Relaxed structures from a DFT study of interstitial Ar in BeO (P63mc)

They can include metastable forms and reference structures, such as a clean host or a free molecule. Learned potentials proposed many of the starting structures, and made any amorphous part.

A periodic cell (ArBe112O112, charge -4), relaxed in r2SCAN:
225
Lattice="-1.3454 11.6517 -4.3705 -9.4179 6.991 4.3705 9.4179 -2.3303 8.741" pbc="T T T"
O -1.299 8.559 -2.708
O -2.646 10.937 -2.678
O 0.007 10.879 -2.712
O -4.02 13.222 -2.697
Be -1.338 10.111 -2.172
Be -2.673 12.451 -2.166
O -0.018 3.117 -0.56
O -1.352 5.442 -0.558
O 0.008 7.778 -0.564
O -2.631 7.75 -0.468
O -4.044 10.135 -0.46
O -1.345 10.092 -0.521
O 1.347 10.108 -0.543
O -2.716 12.4 -0.517
O -5.389 12.46 -0.528
O -6.742 14.764 -0.532
Be 0.011 1.573 -0.007
Be -1.338 3.908 -0.006
Be -2.685 6.205 0.038
Be -0.023 6.229 -0.036
Be -4.013 8.531 0.04
Be -1.323 8.543 0.028
Be 1.349 8.548 0.019
Be -5.383 10.908 0.044
Be -2.694 10.868 0.02
Be 0.004 10.868 0.01
Be 2.689 10.874 0.017
Be -1.371 13.148 0.014
Be -6.745 13.214 -0.009
Be -4.045 13.208 0.001
Be -8.08 15.545 0
Be -5.4 15.54 0.002
O 1.325 3.808 1.535
O 2.492 6.183 1.469
O 0.003 1.556 1.647
O -0.102 6.244 1.569
O 4.084 8.542 1.6
O 1.262 8.582 1.6
O -8.108 10.894 1.638
O -0.02 10.887 1.648
O -9.443 13.221 1.627
O -6.744 13.214 1.629
O -4.039 13.211 1.642
O -8.065 15.544 1.641
O -5.384 15.543 1.643
O -4.043 3.866 1.676
O -1.358 3.889 1.654
O -5.392 6.173 1.695
O -2.72 6.215 1.677
O -6.741 8.54 1.671
O -4.014 8.557 1.695
O -1.367 8.562 1.666
O -5.378 10.891 1.668
O -2.684 10.882 1.652
O 2.692 10.871 1.664
O -1.353 13.198 1.656
Be 3.907 5.304 1.921
Be 2.675 3.124 2.132
Be 1.234 5.361 2.087
Be -5.409 7.769 2.125
Be -6.751 10.064 2.123
Be -8.105 12.431 2.149
Be 1.346 0.781 2.187
Be -2.695 3.11 2.197
Be -0.004 3.105 2.191
Be -4.059 5.435 2.198
Be -1.374 5.444 2.197
Be -2.696 7.771 2.201
Be 0.005 7.776 2.156
Be -4.025 10.095 2.17
Be -1.343 10.102 2.191
Be 1.345 10.078 2.199
Be 4.054 10.06 2.205
Be -5.394 12.439 2.17
Be -2.688 12.427 2.178
Be -0.012 12.424 2.197
Be -9.406 14.771 2.178
Be -6.727 14.772 2.175
Be -4.033 14.768 2.183
Be -8.073 17.098 2.19
Be 2.874 7.676 2.297
Be 4.873 7.316 2.491
O 0.777 5.085 3.539
Be 3.727 5.942 3.569
O 2.672 8.486 3.643
O 1.332 0.751 3.839
O 4.026 0.777 3.837
O -0.099 2.961 3.84
O -2.724 3.1 3.841
O 2.626 3.06 3.805
O -1.519 5.432 3.848
O -8.078 7.773 3.842
O -5.392 7.768 3.831
O -2.706 7.767 3.848
O -0.023 7.769 3.817
O -6.757 10.082 3.756
O -4.018 10.088 3.786
O -1.366 10.103 3.839
O -8.12 12.42 3.755
O -5.406 12.433 3.784
O -2.692 12.417 3.797
O -0.045 12.468 3.85
O -6.731 14.777 3.79
O -4.038 14.766 3.8
Be 3.981 4.065 3.877
O -6.739 5.438 3.856
O -4.089 5.435 3.853
O 1.235 10.272 3.853
O 4.134 10.253 3.859
O 5.467 7.852 3.966
Be -5.397 10.834 4.235
Be 1.249 3.82 4.306
Be -0.123 6.129 4.297
Be -6.735 8.547 4.346
Be -4.051 8.542 4.347
Be 1.327 8.712 4.326
Be -8.082 10.862 4.302
Be 2.692 10.902 4.347
Be -6.795 13.22 4.293
Be -4.029 13.216 4.324
Be 2.678 1.564 4.382
Be 5.354 1.59 4.36
Be -1.373 3.864 4.361
Be -8.076 6.228 4.372
Be -5.408 6.227 4.368
Be -2.766 6.221 4.387
Be -1.349 8.538 4.361
Be 6.767 8.604 4.387
Be 4.047 8.664 4.36
Be -2.705 10.879 4.353
Be -0.065 10.943 4.387
Be -1.38 13.228 4.376
Be 1.319 13.215 4.394
Be -5.365 15.523 4.385
Be -2.705 15.542 4.426
Be 5.542 6.296 4.611
Ar 2.219 6.454 4.555
O 4.388 5.269 4.763
O -5.386 10.72 5.791
O -3.977 13.125 5.88
O 6.732 -0.765 6.013
O 2.665 1.529 6.035
O 5.384 1.543 6.018
O -1.354 3.887 6.011
O 1.333 3.886 6.013
O 6.7 3.903 6.033
O -5.388 6.213 6.023
O -2.712 6.216 6.031
O -0.012 6.195 6.013
O -6.736 8.517 6.007
O -4.034 8.516 5.996
O -1.349 8.541 6.018
O 1.343 8.562 6.031
O -2.687 10.863 5.996
O -0.03 10.89 6.041
O 2.683 10.878 6.022
O -1.347 13.212 6.026
O 1.336 13.187 6.045
O -2.579 15.607 5.991
O 4.035 8.562 6.056
O 5.59 6.358 6.25
Be 4.112 5.34 6.346
O 4.014 3.748 6.383
Be 6.719 0.773 6.549
Be 8.04 3.118 6.538
Be 0.006 7.755 6.536
Be -4.047 10.087 6.477
Be -2.715 12.441 6.54
Be 4.029 0.782 6.559
Be -0.004 3.113 6.556
Be 2.675 3.09 6.62
Be 5.356 3.086 6.624
Be -4.046 5.442 6.569
Be -1.353 5.439 6.563
Be 6.787 5.455 6.642
Be -5.392 7.771 6.551
Be -2.7 7.766 6.554
Be 5.42 7.838 6.637
Be -1.368 10.099 6.557
Be 1.327 10.105 6.552
Be 4.035 10.109 6.557
Be -0.022 12.443 6.564
Be 2.679 12.423 6.559
Be -1.382 14.79 6.564
Be 1.339 5.394 6.67
O 2.758 6.178 6.731
Be 2.72 7.79 6.673
O -4.056 10.092 8.117
O 8.105 -1.511 8.217
O 4.03 0.814 8.217
O 6.755 0.815 8.21
O -0.034 3.096 8.199
O -4.048 5.444 8.203
O -1.381 5.454 8.198
O -2.706 7.781 8.199
O -0.012 7.772 8.197
O -1.376 10.111 8.204
O 1.316 10.127 8.203
O 0.001 12.441 8.209
O -2.648 12.465 8.212
O -1.329 14.774 8.232
O 2.62 3.089 8.298
O 5.437 3.067 8.29
O 1.234 5.375 8.3
O 2.684 7.893 8.303
O 4.149 5.388 8.421
Be 2.748 6.174 8.413
Be 6.783 -0.718 8.75
Be 4.046 3.867 8.733
Be -2.706 6.22 8.747
Be -1.364 8.555 8.726
Be -2.768 10.915 8.74
Be -0.033 10.89 8.728
Be -1.327 13.226 8.747
Be 5.394 1.55 8.763
Be 1.298 3.862 8.81
Be -0.034 6.208 8.775
Be 1.32 8.566 8.754
O 1.356 3.872 10.443
O -0.007 6.254 10.405
O -1.363 8.56 10.373
Be 2.683 3.105 10.939
Be -1.343 5.411 10.919
Be 1.354 5.453 10.902
Be -0.023 7.777 10.914

A periodic cell (ArBe112O112, charge -3, net moment 1 μB), relaxed in r2SCAN:
225
Lattice="-1.3454 11.6517 -4.3705 -9.4179 6.991 4.3705 9.4179 -2.3303 8.741" pbc="T T T"
O -1.297 8.554 -2.712
O -2.653 10.924 -2.689
O 0.01 10.883 -2.714
O -4.017 13.218 -2.695
Be -1.336 10.11 -2.178
Be -2.67 12.444 -2.17
O -1.351 5.434 -0.553
O 0.01 7.775 -0.565
O -0.007 3.11 -0.548
O -2.626 7.747 -0.471
O -4.042 10.122 -0.466
O -1.344 10.09 -0.525
O 1.344 10.108 -0.545
O -2.71 12.395 -0.518
O -5.382 12.452 -0.528
O -6.735 14.761 -0.534
Be 0.016 1.562 -0.004
Be -1.329 3.898 0.002
Be -2.682 6.202 0.033
Be -0.021 6.223 -0.034
Be -4.006 8.523 0.035
Be -1.321 8.542 0.024
Be 1.343 8.553 -0.019
Be -5.377 10.904 0.049
Be -2.695 10.862 0.021
Be -0.001 10.864 0.006
Be 2.693 10.863 0.016
Be -1.369 13.145 0.014
Be -6.736 13.21 -0.009
Be -4.04 13.204 0
Be -8.073 15.543 -0.002
Be -5.393 15.54 -0.003
O 2.482 6.261 1.445
O 0.008 1.554 1.649
O 1.344 3.821 1.557
O -0.096 6.244 1.573
O 4.06 8.521 1.591
O 1.276 8.583 1.588
O -8.093 10.885 1.647
O -9.434 13.214 1.629
O -6.737 13.213 1.63
O -4.037 13.209 1.642
O -8.064 15.546 1.636
O -5.379 15.545 1.634
O -4.036 3.869 1.673
O -1.348 3.886 1.658
O -5.385 6.182 1.695
O -2.72 6.211 1.671
O -6.72 8.537 1.658
O -4.021 8.552 1.69
O -1.364 8.558 1.665
O -5.372 10.89 1.674
O -2.687 10.873 1.658
O -0.022 10.876 1.651
O 2.694 10.857 1.665
O -1.352 13.19 1.656
Be 1.247 5.376 2.099
Be -6.734 10.065 2.138
Be 1.353 0.787 2.186
Be -2.687 3.107 2.198
Be 0.007 3.105 2.194
Be 2.705 3.159 2.188
Be -4.052 5.432 2.205
Be -1.371 5.44 2.196
Be -5.401 7.773 2.158
Be -2.699 7.768 2.203
Be -0.011 7.768 2.158
Be 2.687 7.825 2.155
Be -4.031 10.095 2.186
Be -1.351 10.098 2.198
Be 1.336 10.099 2.198
Be 4.062 10.051 2.205
Be -8.095 12.424 2.15
Be -5.39 12.436 2.175
Be -2.689 12.421 2.177
Be -0.02 12.411 2.202
Be -9.401 14.766 2.173
Be -6.722 14.775 2.159
Be -4.029 14.771 2.171
Be -8.072 17.1 2.184
Be 4.856 7.305 2.474
O 0.791 5.092 3.553
Be 3.689 5.852 3.591
O 2.689 8.441 3.603
O 1.338 0.749 3.839
O -0.083 2.962 3.844
O -2.717 3.098 3.84
O 5.38 3.064 3.837
O -1.514 5.434 3.845
O -8.065 7.774 3.844
O -5.385 7.77 3.846
O -0.016 7.77 3.813
O -6.735 10.088 3.786
O -4.029 10.095 3.818
O -1.366 10.103 3.848
O -8.118 12.415 3.758
O -5.404 12.439 3.798
O -2.683 12.411 3.796
O -6.73 14.79 3.773
O -4.028 14.771 3.787
O 4.033 0.765 3.852
O 2.668 3.071 3.862
O -6.735 5.438 3.855
O -4.084 5.437 3.852
O -2.708 7.773 3.853
O 5.427 7.818 3.948
O 4.129 10.24 3.86
O 1.25 10.254 3.85
O -0.033 12.46 3.851
Be 1.251 3.822 4.321
Be -0.121 6.129 4.301
Be 1.339 8.698 4.321
Be -8.07 10.859 4.32
Be -5.392 10.854 4.3
Be -6.805 13.235 4.267
Be -4.01 13.226 4.298
Be 2.671 1.533 4.387
Be 5.391 1.53 4.379
Be -1.367 3.864 4.357
Be -8.075 6.227 4.371
Be -5.403 6.226 4.376
Be -2.761 6.223 4.39
Be -1.346 8.539 4.367
Be -6.727 8.554 4.367
Be -4.048 8.551 4.373
Be 6.75 8.585 4.374
Be 4.04 8.667 4.36
Be -2.707 10.877 4.373
Be -0.055 10.932 4.393
Be 2.697 10.901 4.357
Be -1.371 13.22 4.376
Be 1.33 13.207 4.393
Be -5.354 15.521 4.365
Be -2.694 15.539 4.423
Be 4.055 3.77 4.512
Be 5.55 6.269 4.587
Ar 2.231 6.463 4.571
O 4.388 5.256 4.735
O -5.379 10.817 5.899
O -3.961 13.162 5.852
O 6.74 -0.785 6.019
O 2.662 1.5 6.042
O 5.402 1.505 6.034
O -1.345 3.885 6.006
O 1.34 3.877 6.024
O 6.709 3.891 6.043
O -5.385 6.22 6.029
O -2.709 6.22 6.034
O -0.002 6.192 6.014
O -6.722 8.543 6.03
O -4.037 8.54 6.026
O -1.344 8.539 6.022
O 1.353 8.558 6.026
O -2.693 10.867 6.026
O -0.023 10.883 6.042
O 2.688 10.876 6.024
O -1.339 13.206 6.024
O 1.344 13.19 6.04
O -2.574 15.599 5.989
O 4.035 8.555 6.051
O 4.018 3.656 6.2
O 5.582 6.337 6.237
Be -5.491 12.457 6.23
Be 4.136 5.375 6.413
Be 8.056 3.107 6.545
Be 0.013 7.752 6.539
Be -4.062 10.115 6.546
Be -2.707 12.448 6.537
Be 6.74 0.748 6.561
Be 4.035 0.758 6.567
Be 2.655 3.05 6.625
Be 5.39 3.041 6.629
Be -0.006 3.104 6.558
Be -4.042 5.442 6.566
Be -1.347 5.437 6.561
Be 6.798 5.45 6.642
Be -5.388 7.777 6.564
Be -2.694 7.769 6.56
Be 5.42 7.829 6.631
Be -1.362 10.096 6.563
Be 1.335 10.1 6.556
Be 4.04 10.105 6.56
Be -0.014 12.437 6.563
Be 2.686 12.421 6.56
Be -1.375 14.783 6.559
Be 1.339 5.39 6.678
O 2.762 6.171 6.734
Be 2.722 7.789 6.679
O 8.103 -1.527 8.218
O 4.036 0.804 8.22
O 6.761 0.804 8.217
O -0.019 3.089 8.199
O -4.041 5.44 8.204
O -1.367 5.446 8.197
O -2.687 7.759 8.207
O 0.002 7.765 8.201
O -1.361 10.1 8.212
O 1.326 10.119 8.206
O 0.009 12.437 8.208
O -2.642 12.451 8.213
O -1.333 14.77 8.228
O 2.658 3.092 8.269
O 5.419 3.064 8.264
O 4.175 5.348 8.342
O 1.245 5.369 8.306
O 2.693 7.883 8.306
Be 2.75 6.169 8.428
Be -2.69 6.201 8.75
Be -1.346 8.542 8.735
Be -0.018 10.885 8.73
Be -1.319 13.221 8.742
Be 6.785 -0.73 8.756
Be 5.4 1.54 8.764
Be 1.311 3.857 8.806
Be 4.057 3.857 8.779
Be -0.024 6.203 8.78
Be 1.332 8.559 8.761
Be -2.725 10.895 8.752
O 1.367 3.867 10.436
O 0.004 6.247 10.411
O -1.35 8.548 10.382
Be 2.688 3.102 10.946
Be -1.331 5.4 10.921
Be 1.367 5.45 10.901
Be -0.007 7.77 10.925

A periodic cell (ArBe112O112, charge -1, net moment 1 μB), relaxed in r2SCAN:
225
Lattice="-1.3454 11.6517 -4.3705 -9.4179 6.991 4.3705 9.4179 -2.3303 8.741" pbc="T T T"
O -2.403 11.186 -2.849
O -1.391 8.555 -2.732
O 0.046 10.884 -2.712
O -4.037 13.153 -2.663
Be -1.337 10.145 -2.201
Be -2.484 12.558 -2.094
O 0.013 3.126 -0.532
O -1.336 5.416 -0.514
O -2.714 7.746 -0.527
O -0.023 7.772 -0.534
O -1.381 10.109 -0.525
O 1.331 10.097 -0.534
O -5.407 12.445 -0.487
O -2.673 12.442 -0.487
O -6.737 14.778 -0.515
Be 0.026 1.582 -0.016
Be -1.347 3.866 0.008
Be -2.692 6.197 0.003
Be -0.009 6.216 0.007
Be -1.381 8.543 -0.003
Be 1.326 8.548 0.001
Be -0.014 10.867 0.008
Be 2.677 10.874 -0.011
Be -6.755 13.231 0.044
Be -4.04 13.207 0.034
Be -8.091 15.546 0.013
Be -5.388 15.542 0.015
Be -9.426 17.869 0.003
Be -4.038 8.492 0.167
Be -5.42 10.902 0.173
Be -2.66 10.899 0.174
O -4.041 10.122 0.28
O 2.677 6.23 1.638
O 1.333 8.545 1.648
O 4.034 8.541 1.636
O 2.67 10.872 1.621
O 0.09 1.67 1.663
O -4.036 3.873 1.664
O -1.347 3.872 1.668
O 1.361 3.926 1.665
O -5.395 6.186 1.663
O -2.681 6.183 1.664
O -0.006 6.217 1.658
O -6.712 8.549 1.663
O -1.36 8.542 1.664
O -8.094 10.88 1.658
O 0.011 10.861 1.659
O -9.42 13.203 1.659
O -6.751 13.242 1.674
O -4.04 13.206 1.677
O -1.331 13.236 1.677
O -8.092 15.543 1.659
O -5.387 15.536 1.659
O -4.035 8.396 1.788
O -5.518 10.959 1.798
O -2.561 10.954 1.798
Be -4.039 10.104 1.993
Be 4.016 5.418 2.149
Be 4.022 10.112 2.125
Be 1.384 0.791 2.192
Be -2.693 3.117 2.207
Be 2.7 3.114 2.188
Be 0.038 3.169 2.206
Be -4.036 5.434 2.193
Be -1.345 5.431 2.194
Be 1.352 5.462 2.196
Be -5.396 7.73 2.24
Be -2.677 7.726 2.241
Be -0.009 7.77 2.189
Be 2.686 7.771 2.177
Be -6.767 10.103 2.242
Be -1.313 10.093 2.244
Be 1.345 10.094 2.184
Be -8.081 12.436 2.196
Be -0.009 12.408 2.198
Be -5.414 12.467 2.249
Be -2.668 12.463 2.249
Be -9.451 14.767 2.183
Be -6.748 14.779 2.197
Be -4.041 14.761 2.196
Be -8.068 17.092 2.191
O 3.974 10.174 3.726
O 1.336 0.772 3.846
O 4.032 0.771 3.835
O 2.673 3.086 3.833
O 5.379 3.089 3.837
O -6.732 5.44 3.844
O -4.037 5.436 3.847
O -1.344 5.432 3.847
O 1.339 5.444 3.844
O 3.97 5.381 3.753
O 5.381 7.647 3.788
O -8.065 7.772 3.841
O 0 7.764 3.84
O 2.681 7.772 3.808
O -4.04 10.093 3.829
O 1.335 10.103 3.842
O -8.077 12.439 3.841
O -0.009 12.422 3.846
O -6.741 14.774 3.839
O -4.04 14.767 3.836
O -2.694 3.106 3.851
O 0.002 3.121 3.856
O -2.673 7.748 3.876
O -5.399 7.752 3.876
O -6.752 10.088 3.876
O -1.328 10.078 3.876
O -5.391 12.456 3.872
O -2.69 12.452 3.873
Be 5.38 6.056 4.284
Be 2.71 6.221 4.347
Be 4.044 8.619 4.29
Be 6.718 8.618 4.288
Be 5.382 10.788 4.291
Be -5.371 10.863 4.35
Be 2.685 1.544 4.376
Be 5.381 1.541 4.371
Be 0.02 1.575 4.416
Be -1.343 3.888 4.385
Be 1.355 3.893 4.38
Be 4.026 3.858 4.378
Be -5.387 6.209 4.39
Be -2.688 6.208 4.389
Be 0.005 6.216 4.376
Be -6.728 8.541 4.394
Be -1.339 8.534 4.395
Be 1.348 8.545 4.372
Be -4.036 8.556 4.356
Be -8.071 10.892 4.388
Be -2.708 10.858 4.351
Be -0.009 10.872 4.39
Be 2.663 10.902 4.354
Be -6.738 13.22 4.379
Be -4.039 13.21 4.384
Be -1.344 13.215 4.38
Be 1.329 13.211 4.38
Be -5.387 15.537 4.369
O 5.38 5.541 5.729
Be 5.382 9.167 5.785
O 3.749 8.853 5.895
O 2.662 1.512 6.024
O 5.378 1.507 6.022
O 3.954 3.728 6.033
O 6.804 3.724 6.034
O -1.351 3.886 6.029
O 1.34 3.892 6.027
O -5.371 6.206 6.035
O -2.687 6.204 6.034
O 0.008 6.212 6.025
O 2.734 6.23 6.007
O -6.709 8.547 6.037
O -4.034 8.536 6.024
O -1.352 8.532 6.036
O 1.293 8.554 6.028
O -5.382 10.858 6.004
O -2.695 10.852 6.005
O -0.026 10.884 6.035
O 2.598 10.991 6.033
O -4.039 13.184 6.003
O -1.339 13.214 6.009
O 1.316 13.233 6.031
O -2.694 15.532 6.007
Be 5.379 3.056 6.547
Be 4.05 5.293 6.497
Be 6.71 5.29 6.497
Be 1.376 5.452 6.547
Be 2.678 7.818 6.54
Be -4.039 10.092 6.548
Be -2.677 12.405 6.52
Be -4.039 14.722 6.546
Be -1.347 14.761 6.548
Be 4.022 0.764 6.55
Be 6.73 0.753 6.556
Be 2.648 3.05 6.57
Be 8.108 3.041 6.573
Be 0.003 3.128 6.568
Be -4.033 5.435 6.562
Be -1.337 5.438 6.559
Be -5.37 7.768 6.557
Be -2.695 7.765 6.555
Be -0.011 7.766 6.561
Be -1.361 10.089 6.559
Be 1.299 10.115 6.562
Be 3.825 10.226 6.647
Be -0.016 12.437 6.567
Be 2.649 12.491 6.573
Ar 5.388 7.457 6.826
O 8.135 -1.479 8.095
O -2.629 12.369 8.123
O 4.015 0.795 8.204
O 6.726 0.757 8.219
O 0.002 3.121 8.211
O 2.671 3.098 8.22
O 5.38 3.087 8.213
O -4.04 5.437 8.204
O -1.335 5.439 8.202
O 1.37 5.447 8.196
O 4.057 5.419 8.213
O -2.689 7.763 8.203
O 0.011 7.763 8.206
O 2.719 7.784 8.216
O -1.333 10.07 8.205
O 1.344 10.103 8.217
O 0.002 12.427 8.215
O -1.338 14.758 8.179
Be 5.381 1.538 8.74
Be -1.347 3.886 8.739
Be 1.349 3.896 8.743
Be 4.032 3.87 8.743
Be -2.688 6.215 8.724
Be 0.024 6.216 8.726
Be 2.724 6.218 8.736
Be -1.338 8.529 8.744
Be 1.351 8.544 8.748
Be -2.684 10.846 8.749
Be -0.012 10.872 8.748
Be -1.368 13.207 8.719
O 1.344 3.898 10.39
O -2.687 6.209 10.355
O 0.03 6.215 10.36
O -1.329 8.494 10.396
Be 2.673 3.116 10.934
Be 1.356 5.442 10.923
Be -1.325 5.451 10.865
Be 0.006 7.754 10.925

A periodic cell (ArBe112O112, charge +1, net moment 1 μB), relaxed in r2SCAN with forces of up to 0.12 eV/Å left:
225
Lattice="-1.3454 11.6517 -4.3705 -9.4179 6.991 4.3705 9.4179 -2.3303 8.741" pbc="T T T"
Ar -2.523 10.983 -3.102
O -1.323 8.549 -2.711
O 0.068 10.868 -2.72
O -4.025 13.231 -2.708
Be -0.97 9.908 -2.011
Be -2.669 12.859 -2.011
O -3.305 10.498 -1.133
O -0.003 3.128 -0.54
O -1.352 5.444 -0.534
O -2.722 7.777 -0.514
O 0.004 7.757 -0.536
O -1.122 10.088 -0.475
O 1.418 10.101 -0.537
O -5.389 12.401 -0.513
O -2.593 12.623 -0.475
O -6.728 14.755 -0.533
O -4.78 9.674 -0.383
Be 0.008 1.59 -0.042
Be -1.352 3.897 -0.004
Be -2.701 6.204 0.002
Be -0.001 6.211 0.004
Be -1.346 8.53 0.041
Be 1.355 8.543 0.001
Be -2.461 11.005 -0.023
Be -6.745 13.206 0
Be -4.051 13.217 0.042
Be -8.07 15.528 -0.006
Be -4.159 8.358 0.079
Be -5.609 10.868 0.08
Be 0.128 10.902 0.052
O 1.364 3.918 1.644
O 2.691 6.227 1.648
O -6.734 8.543 1.644
O 1.337 8.548 1.649
O 4.012 8.554 1.622
O -2.686 10.877 1.592
O -9.427 13.199 1.647
O -6.74 13.211 1.649
O 0.026 1.624 1.652
O -4.05 3.884 1.65
O -1.346 3.895 1.656
O -5.389 6.182 1.662
O -2.696 6.205 1.653
O -0.003 6.218 1.652
O -4.049 8.49 1.696
O -1.354 8.538 1.664
O -8.105 10.891 1.66
O -5.437 10.895 1.696
O 0.025 10.883 1.675
O 2.7 10.877 1.652
O -4.046 13.207 1.667
O -1.322 13.22 1.678
O -8.068 15.535 1.653
O -5.379 15.534 1.653
Be -4.059 10.086 2.137
Be 1.379 0.8 2.202
Be 2.699 3.118 2.179
Be -2.723 3.162 2.19
Be 0.044 3.192 2.187
Be -4.042 5.436 2.19
Be 4.023 5.426 2.176
Be -1.349 5.451 2.189
Be 1.351 5.463 2.188
Be -5.404 7.746 2.201
Be -2.698 7.753 2.204
Be -0.006 7.769 2.19
Be 2.671 7.773 2.182
Be -6.76 10.095 2.2
Be -1.342 10.095 2.179
Be 1.358 10.097 2.199
Be 4.032 10.104 2.176
Be -8.08 12.43 2.188
Be -5.403 12.433 2.2
Be -2.692 12.428 2.173
Be 0.016 12.426 2.201
Be -9.393 14.709 2.187
Be -6.723 14.754 2.183
Be -4.037 14.761 2.188
Be -7.982 17.091 2.184
Be 6.737 8.555 3.496
O 5.354 7.756 3.737
O 1.381 0.799 3.844
O 4.047 0.785 3.829
O -2.699 3.12 3.838
O 2.695 3.119 3.827
O 5.38 3.118 3.827
O 0.034 3.17 3.837
O -6.717 5.429 3.831
O -4.035 5.436 3.838
O -1.349 5.445 3.837
O 4.029 5.44 3.826
O 1.35 5.46 3.837
O -8.087 7.764 3.826
O -5.4 7.761 3.842
O -2.697 7.762 3.843
O -0.009 7.769 3.832
O 2.684 7.773 3.83
O -6.743 10.092 3.842
O -4.042 10.097 3.809
O -1.355 10.094 3.823
O 1.35 10.094 3.839
O 4.049 10.093 3.837
O -8.074 12.436 3.836
O -5.393 12.433 3.839
O -2.699 12.414 3.813
O -0.006 12.404 3.836
O -6.727 14.757 3.828
O -4.036 14.76 3.849
Be -8.044 6.208 4.328
Be -4.042 13.187 4.345
Be -1.352 13.175 4.34
Be -5.394 15.543 4.348
Be 4.075 -0.767 4.371
Be 2.719 1.572 4.37
Be 5.377 1.567 4.363
Be 0.085 1.65 4.422
Be -4.042 3.888 4.374
Be -1.342 3.901 4.375
Be 1.368 3.92 4.375
Be 4.037 3.884 4.359
Be -5.371 6.214 4.364
Be -2.691 6.216 4.373
Be -0.005 6.223 4.37
Be 2.688 6.224 4.373
Be 5.365 6.213 4.365
Be -6.731 8.546 4.371
Be -4.044 8.547 4.354
Be -1.357 8.544 4.363
Be 1.33 8.545 4.364
Be 4.024 8.538 4.368
Be -8.069 10.892 4.366
Be -5.385 10.872 4.354
Be -2.702 10.863 4.353
Be -0.007 10.859 4.365
Be 2.693 10.864 4.379
Be -6.73 13.21 4.37
Be 1.331 13.165 4.372
O 6.703 -0.748 5.982
O 2.696 1.542 6.016
O 5.374 1.559 6.016
O 4.02 3.845 6
O -1.347 3.882 6.026
O 1.344 3.882 6.026
O 6.716 3.903 6.027
O -5.349 6.221 6.012
O -2.686 6.215 6.021
O -0.015 6.216 6.021
O 2.67 6.207 6.029
O 5.326 6.178 6.019
O 3.976 8.521 6.022
O -6.723 8.551 6.019
O -4.043 8.554 6.007
O -1.369 8.552 6.009
O 1.295 8.551 6.001
O -5.383 10.875 6.009
O -2.7 10.875 6.008
O -0.01 10.864 6.016
O 2.697 10.859 6.03
O -4.045 13.184 5.99
O -1.344 13.169 5.981
O 1.34 13.183 6.024
O -2.692 15.539 6.098
Be -1.239 14.69 6.444
Be 6.709 0.801 6.547
Be -4.018 5.439 6.547
Be -5.369 7.778 6.548
Be -2.704 7.777 6.541
Be -0.04 7.776 6.545
Be -4.039 10.101 6.545
Be -1.36 10.097 6.548
Be -2.698 12.416 6.539
Be 0.003 12.401 6.545
Be -4.141 14.7 6.473
Be 4.038 0.775 6.557
Be 0 3.116 6.567
Be 2.682 3.08 6.552
Be 5.373 3.105 6.554
Be 8.055 3.117 6.556
Be -1.35 5.439 6.551
Be 1.327 5.434 6.553
Be 3.982 5.353 6.563
Be 6.691 5.46 6.581
Be 2.585 7.768 6.564
Be 1.331 10.094 6.553
Be 4.035 10.063 6.582
Be 2.687 12.412 6.558
Be 4.996 7.547 6.819
O 8.073 -1.475 8.061
O -1.285 14.725 8.062
O 4.035 0.759 8.21
O 6.723 0.781 8.204
O 2.656 3.035 8.198
O -0.019 3.101 8.223
O 5.378 3.078 8.206
O 3.929 5.236 8.199
O -4.024 5.439 8.192
O -1.358 5.428 8.216
O 1.308 5.419 8.192
O -2.715 7.778 8.19
O -0.084 7.778 8.193
O 2.459 7.78 8.2
O -1.367 10.111 8.202
O 1.315 10.114 8.205
O -2.695 12.445 8.202
O -0.004 12.426 8.202
Be 6.725 -0.761 8.709
Be 5.375 1.542 8.738
Be 3.993 3.778 8.749
Be -1.353 3.883 8.72
Be 1.35 3.873 8.71
Be -2.705 6.231 8.71
Be -0.008 6.228 8.706
Be 2.656 6.198 8.722
Be -1.391 8.557 8.732
Be 1.227 8.564 8.746
Be -2.702 10.887 8.743
Be -0.019 10.878 8.734
Be -1.34 13.199 8.706
O 1.375 3.884 10.353
O 0.015 6.244 10.351
O -1.367 8.557 10.389
Be -1.35 5.571 10.816
Be 2.706 3.085 10.921
Be 1.348 5.442 10.898
Be -0.013 7.798 10.919
